DFT results

Compound	Space group	System	Theory	Result	observed
trigonal ordered ZnSe$_{0.5}$Te$_{0.5}$	P3m1, trigonal	-	SevenNet-l3i5 (machine-learned potential)	elastic stiffness coefficient c$_{44}$ 17.71 GPa; Poisson's ratio (Voigt–Reuss–Hill average) 0.323; v$_{L}$ (polycrystal) 3.815 km/s; transverse sound velocity v$_{t}$ of the polycrystalline aggregate 1.952 km/s; elastic Debye temperature θ$_{D}$ 217.8 K	-
CGeSi14	P-42m	-	PBE	elastic stiffness coefficient c$_{44}$ 78.70 GPa	-
Mg2ZrTiO6	R3	-	SevenNet-0 (machine-learned potential)	elastic stiffness coefficient c$_{44}$ 63.69 GPa; Poisson's ratio (Voigt–Reuss–Hill average) 0.308; v$_{L}$ (polycrystal) 7.466 km/s; transverse sound velocity v$_{t}$ of the polycrystalline aggregate 3.930 km/s; elastic Debye temperature θ$_{D}$ 584.8 K	-
trigonal MnNiP$_{2}$	P$\bar{3}$m1, trigonal	-	PET-OMat-S (machine-learned potential)	elastic stiffness coefficient c$_{44}$ 118.4 GPa; Poisson's ratio (Voigt–Reuss–Hill average) 0.282; v$_{L}$ (polycrystal) 6.549 km/s; transverse sound velocity v$_{t}$ of the polycrystalline aggregate 3.609 km/s; elastic Debye temperature θ$_{D}$ 515.1 K	-
trigonal Lu$_{2}$ScCd$_{9}$	P$\bar{3}$m1, trigonal	-	PET-MAD-S 1.6 (machine-learned potential)	elastic stiffness coefficient c$_{44}$ 19.72 GPa; Poisson's ratio (Voigt–Reuss–Hill average) 0.333; v$_{L}$ (polycrystal) 3.249 km/s; transverse sound velocity v$_{t}$ of the polycrystalline aggregate 1.628 km/s; elastic Debye temperature θ$_{D}$ 193.3 K	-
trigonal ZrSSe	P3m1, trigonal	-	MACE-MPA-0+D3(BJ) (machine-learned potential)	elastic stiffness coefficient c$_{44}$ 7.92 GPa; Poisson's ratio (Voigt–Reuss–Hill average) 0.237	-
B2 AlRu	Pm-3m	-	PBEsol	elastic stiffness coefficient c$_{44}$ 135.8 GPa; Poisson's ratio (Voigt–Reuss–Hill average) 0.277; v$_{L}$ (polycrystal) 6.806 km/s; transverse sound velocity v$_{t}$ of the polycrystalline aggregate 3.781 km/s; elastic Debye temperature θ$_{D}$ 530.0 K	Poisson's ratio 0.28 (polycrystal, experimental column of Table 8)
B1 TiC	-	-	AM05	elastic stiffness coefficient c$_{44}$ 172.4 GPa; Poisson's ratio (Voigt–Reuss–Hill average) 0.215; v$_{L}$ (polycrystal) 10.21 km/s; transverse sound velocity v$_{t}$ of the polycrystalline aggregate 6.150 km/s; elastic Debye temperature θ$_{D}$ 943.5 K	C44 175 GPa, Poisson's ratio 0.182 (rock salt), longitudinal speed of sound 10.09 km/s (ceramic, 96% dense, pulse-echo ultrasonic), transverse speed of sound 6.1 km/s (ceramic, 96% dense, pulse-echo ultrasonic), Debye temperature 845 K (calorimetric, per gram-atom basis, average or preferred value, low-temperature heat capacity)
rhombohedral Zn$_{2}$PBr	R3m, rhombohedral	-	PET-MAD-S 1.6+D3(BJ) (machine-learned potential)	elastic stiffness coefficient c$_{44}$ 10.94 GPa; Poisson's ratio (Voigt–Reuss–Hill average) 0.279	-
MgGeN2	P3m1	-	PBE	elastic stiffness coefficient c$_{44}$ 54.83 GPa; Poisson's ratio (Voigt–Reuss–Hill average) 0.268; v$_{L}$ (polycrystal) 7.234 km/s; transverse sound velocity v$_{t}$ of the polycrystalline aggregate 4.070 km/s; elastic Debye temperature θ$_{D}$ 583.6 K	-
tetragonal Li$_{5}$GaN$_{2}$Te	P4/mmm, tetragonal	-	PET-OMat-S (machine-learned potential)	elastic stiffness coefficient c$_{44}$ 13.52 GPa	-
trigonal PtNi$_{3}$GeSi	P3m1, trigonal	-	PET-OMat-S (machine-learned potential)	elastic stiffness coefficient c$_{44}$ 46.29 GPa; Poisson's ratio (Voigt–Reuss–Hill average) 0.384; v$_{L}$ (polycrystal) 4.934 km/s; transverse sound velocity v$_{t}$ of the polycrystalline aggregate 2.143 km/s; elastic Debye temperature θ$_{D}$ 311.9 K	-
rhombohedral PbSnSe$_{2}$	R$\bar{3}$m, rhombohedral	lattice parameters set to PbSnS$_{2}$ values	PBEsol	elastic stiffness coefficient c$_{44}$ 72.67 GPa	-
hexagonal RbSr$_{2}$AsI$_{2}$	P$\bar{6}$m2, hexagonal	-	PET-MAD-S 1.6 (machine-learned potential)	elastic stiffness coefficient c$_{44}$ 13.58 GPa; Poisson's ratio (Voigt–Reuss–Hill average) 0.309; v$_{L}$ (polycrystal) 2.925 km/s; transverse sound velocity v$_{t}$ of the polycrystalline aggregate 1.536 km/s; elastic Debye temperature θ$_{D}$ 150.3 K	-
wurtzite ZnO	-	-	PET-OMAD-S (machine-learned potential)	elastic stiffness coefficient c$_{44}$ 33.55 GPa	C44 42.47 GPa (single crystal, 300 K)
cubic perovskite BaRuO3	Pm-3m	at 4 GPa	PBEsol	elastic stiffness coefficient c$_{44}$ 94.74 GPa; maximum local spin moment 0.546 μ_B; Poisson's ratio (Voigt–Reuss–Hill average) 0.288; v$_{L}$ (polycrystal) 6.482 km/s; transverse sound velocity v$_{t}$ of the polycrystalline aggregate 3.539 km/s; elastic Debye temperature θ$_{D}$ 509.5 K	-
tetragonal Ir$_{2}$NiSi$_{6}$	I4/mmm, tetragonal	-	PET-OMat-S (machine-learned potential)	elastic stiffness coefficient c$_{44}$ 45.62 GPa; Poisson's ratio (Voigt–Reuss–Hill average) 0.399; v$_{L}$ (polycrystal) 5.325 km/s; transverse sound velocity v$_{t}$ of the polycrystalline aggregate 2.188 km/s; elastic Debye temperature θ$_{D}$ 300.0 K	-
hexagonal NbMnFe$_{4}$	P$\bar{6}$m2, hexagonal	-	SevenNet-l3i5 (machine-learned potential)	elastic stiffness coefficient c$_{44}$ 65.85 GPa	-
BaSr2Nb3O9	P4/mmm	-	MACE-MPA-0 (machine-learned potential)	elastic stiffness coefficient c$_{44}$ 54.02 GPa; Poisson's ratio (Voigt–Reuss–Hill average) 0.307; v$_{L}$ (polycrystal) 6.693 km/s; transverse sound velocity v$_{t}$ of the polycrystalline aggregate 3.534 km/s; elastic Debye temperature θ$_{D}$ 490.3 K	-
tetragonal MnAgAl$_{2}$	P4/mmm, tetragonal	-	MACE-MPA-0 (machine-learned potential)	elastic stiffness coefficient c$_{44}$ 48.42 GPa; Poisson's ratio (Voigt–Reuss–Hill average) 0.323; v$_{L}$ (polycrystal) 5.283 km/s; transverse sound velocity v$_{t}$ of the polycrystalline aggregate 2.704 km/s; elastic Debye temperature θ$_{D}$ 367.9 K	-
HgCd3S2Te2	P3m1	-	PET-OMat-S (machine-learned potential)	elastic stiffness coefficient c$_{44}$ 10.24 GPa	-
rhombohedral ordered In$_{0.5}$Ga$_{0.5}$As$_{0.25}$Sb$_{0.75}$	R3m, rhombohedral	-	MACE-MPA-0+D3(BJ) (machine-learned potential)	elastic stiffness coefficient c$_{44}$ 18.57 GPa; Poisson's ratio (Voigt–Reuss–Hill average) 0.317; H$_{V}$ (empirical estimate) 3.232 GPa; v$_{L}$ (polycrystal) 3.790 km/s; transverse sound velocity v$_{t}$ of the polycrystalline aggregate 1.962 km/s; elastic Debye temperature θ$_{D}$ 209.9 K	-
rhombohedral YAlO$_{3}$	R32, rhombohedral	-	MACE-MPA-0 (machine-learned potential)	elastic stiffness coefficient c$_{44}$ 68.86 GPa	-
wurtzite CdO	P63mc	-	LDA	elastic stiffness coefficient c$_{44}$ 17.56 GPa; Poisson's ratio (Voigt–Reuss–Hill average) 0.436; v$_{L}$ (polycrystal) 4.396 km/s; transverse sound velocity v$_{t}$ of the polycrystalline aggregate 1.476 km/s; elastic Debye temperature θ$_{D}$ 200.9 K	CdO (NaCl structure, Fm-3m): Debye temperature 255 K (diffraction, divalent-ion scattering factors, X-ray Debye-Waller factors)